First-principles data

crystal; symmetry; system; theory; result; observed
AgZn2 intermetallic; #227; -; PBEsol, quasi-harmonic to first order; "mean linear thermal expansion at 300 K by PBEsol 24.5 10⁻⁶/K; mean Grüneisen parameter at 300 K by PBEsol 2.86"; -
gamma′-V2O5; #62; -; HSE06; calculated band gap 3.01 eV; V2O5 (Pmmn): band gap 2.23 eV
LaInOI2; P4/nmm; -; r2SCAN; "density-of-states mass of the electrons 2.50 mₑ; electron mass in the lightest direction 0.47 mₑ; electrons' distance to the next band at their edge 0.58 eV; density-of-states mass of the holes 3.29 mₑ; hole mass in the lightest direction 0.65 mₑ; holes' distance to the next band at their edge 0.57 eV"; -
Mg3Hf2Zr intermetallic; #164; -; PBEsol; net magnetic moment 0.00 μB per atom; -
Sr2Pt intermetallic; #62; wavelength: 633, thickness: 10; r2SCAN; "least plasma energy over polarisations 1.96 eV; width of the clear window above the lowest plasmon 0.00 eV; reflectance at 633 nm 53 %; plasmonic quality −ε1/ε2 at 633 nm 0.41; lightness L* 77; redness a* -6"; -
Li4FeSb2; P4222; -; r2SCAN; mean electron effective mass 1.87 electron masses; -
Ag2O3; Fdd2; no spin; r²SCAN+D4; volume 12.3 Å³ per atom; Ag2O3 (Fdd2): volume 12.36 Å³/atom (diffraction)
NaAu4Al4 intermetallic; #97; -; r2SCAN; "density 8.29 g/cm³; cohesive energy 3.72 eV/atom; states at Fermi level 0.193 per eV per atom"; -
NaTaS2 (sodium tantalum sulfide); #187; temperature: 300; Boltzmann equation in PET-MAD, on a structure that the potential relaxed and DFT didn't; "mean lattice thermal conductivity at 300 K by the Boltzmann equation in a learned potential 13.70 W/(m K); lattice thermal conductivity in its best direction at 300 K by the Boltzmann equation in a learned potential 17.53 W/(m K); lattice thermal conductivity in its worst direction at 300 K by the Boltzmann equation in a learned potential 6.04 W/(m K); ratio of the best direction's lattice thermal conductivity to the worst's at 300 K by the Boltzmann equation in a learned potential 2.90; mean lattice thermal conductivity with one isotope of each element at 300 K by the Boltzmann equation in a learned potential 13.76 W/(m K); mean width of the phonons, as a share of their frequency, at 300 K by the Boltzmann equation in a learned potential 1.1 %"; -
YbGa2; Fd-3m; -; r2SCAN; volume 19.4 Å³ per atom; YbGa2 (P63/mmc): volume 20.60 Å³/atom (293 K, diffraction)
PdSnS (palladium tin sulfide); #31; -; r²SCAN+rVV10; "density 7.16 g/cm³; cohesive energy 4.21 eV/atom; states at Fermi level 0.102 per eV per atom"; -
Ga5SbP4; #8; -; a calculation of effective masses (r²SCAN on HSE06's structure, without spin-orbit coupling); "hole mass in the lightest direction 0.11 mₑ; hole mass in the heaviest direction 17.94 mₑ; holes' distance to the next band at their edge 0.44 eV; electrons' least distance to the next band, among the states near their edge 0.16 eV; holes' least distance to the next band, among the states near their edge 0.36 eV; mean mass of the heavier carrier in r2SCAN 0.30 mₑ"; -
LiSrP (lithium strontium phosphide); #129; -; an independent-particle absorption spectrum (r²SCAN+rVV10, shifted to HSE06's gap); "limiting solar efficiency of a film 100 nm thick 20.7 %; birefringence at 589 nm 0.094; refractive index at 589 nm 2.92; calculated height of the onset of absorption above the band gap 0.00 eV"; -
thortveitite-type Zn2P2O7; -; -; DD-r²SCANH with spin-orbit coupling; excess of the least direct gap over the band gap by DD-r2SCANH 0.60 eV; -
Zr2CO; #166; -; PBEsol; "phonon-limited resistivity at 300 K along the best direction 11.92 μΩ cm; ratio of the highest to the lowest resistivity by direction 2.67; resistivity at 300 K of a square wire 8 nm wide 22.4 μΩ cm"; -
PbSb2Se2S2; R-3m; -; r²SCAN+rVV10; net magnetic moment 0.00 μB per atom; -
sodalite (Na4Al3Si3O12Cl); -; -; r2SCAN; "density 2.31 g/cm³; energy above competing phases -20 meV/atom; cohesive energy 5.72 eV/atom"; density 2.35 g/cm³ (sodalite)
YCoAl5; P4/mmm; -; phonons alone in PBEsol, at 300 K; mean free path of electrons at 300 K 17.7 nm; -
TiMoO2(PO4)2; #85; -; r²SCAN+rVV10; bulk modulus 70 GPa; -
Lu4RuOs; Cmmm; -; r2SCAN; volume 22.9 Å³ per atom; -
YMgGa intermetallic; #129; -; PBEsol; resistivity at 300 K 49.3 μΩ cm; -
NbSbS2; P63/mmc; -; r2SCAN; "share of sunlight that a flat surface absorbs 45 %; plasmonic quality −ε1/ε2 at 633 nm 0.11; reflectance at 633 nm 53 %; transmittance of daylight through a film 10 nm thick 33 %"; -
Os2VGa intermetallic; #225; -; PBEsol; "phonon-limited resistivity at 300 K along the best direction 25.41 μΩ cm; ratio of the highest to the lowest resistivity by direction 1.00; phonon-limited resistivity at 77 K by Ziman's formula 3.86 μΩ cm; rise of the phonon-limited resistivity with temperature at 300 K 0.36 % per K; Drude lifetime of the electrons at 300 K 16.9 fs; plasma energy in PBEsol 3.38 eV"; -
fluorite-type CuAl2; Fm-3m; -; isotropic Eliashberg theory in PBEsol; superconducting temperature by isotropic Eliashberg theory 0.0 K; CuAl2 (CuAl2 type, I4/mcm): superconducting temperature 1.02 K